Compound	Space group	Theory	Remark	ΔE_f [eV/atom]	expt.
orthorhombic Sc4LiCu	Cmmm	DFT (PBEsol)	-	0.01	-
trigonal Zr2TaVN4	P3m1	DFT (r2SCAN)	-	-1.46	-
ScCuSi	P63/mmc	PET-MAD-S 1.6 (machine-learned potential)	-	-0.67	-
BeZnS2	P-4m2	rSCAN	-	-1.08	-
hexagonal CdHgO2	P63/mmc	MACE-MPA-0 (machine-learned potential)	-	-0.83	-
tetragonal ZrInSi2	P4/mmm	hybrid DFT (HSE06)	-	-0.08	-
SrZrP2O8	P-3	DFT (r2SCAN)	-	-3.10	-
tetragonal gallium(III) nitride	P42/mnm	RPA@r2SCAN	-	-0.58	GaN (P63mc): formation enthalpy -160 kJ/mol (298 K, thermochemical tables)
rhombohedral SrAl2SnO6	R-3	DFT (r2SCAN)	-	-2.83	-
cubic Au6MgAl	Fm-3m	mBEEF	-	-0.40	-
tetragonal Hf2Sb	I4/mmm	r2SCAN+SOC	-	-0.45	-
tetragonal PtAg8	I4/mmm	MACE-MPA-0 (machine-learned potential)	-	0.00	-
Li2RaSiS4	I-42m	PBEsol+SOC	-	-1.39	-
rhombohedral Cs2B2ZrO6	R-3m	DFT (r2SCAN)	-	-2.83	-
Pd3Cu2AuIn6	R-3	DFT (r2SCAN)	-	-0.29	-
NaLiSe	P4/nmm	PET-OMat-S+D3(BJ) (machine-learned potential)	-	-1.25	-
tetragonal ZnZr2Ti	P4/mmm	DFT (LDA)	doubtful: it relaxed to a cell whose proportions differ from the given one's by over 8%	-0.12	-
trigonal HfNb3V2N6	P3m1	BEEF-vdW	-	-1.07	-
monoclinic Mg3ZnSe3Te	Pm	DFT (PBEsol)	-	-0.99	-
hexagonal Nb5As2P3	P-6m2	N12	-	-1.09	-
trigonal Mg3Zn5O8	P3m1	r2SCAN+rVV10	-	-2.12	-
rhombohedral Nb2Mn3Si	R-3m	hybrid DFT (HSE06)	doubtful: the cells may be in different spin or electronic states, so their differences needn't come from the stated change	0.00	-
monoclinic ZrTiP2O	C2/m	DFT (PBEsol)	-	-1.56	-
cubic VMnGa2	F-43m	DFT (r2SCAN)	doubtful: a missing or small moment may come from starting with too little spin, or none	0.09	-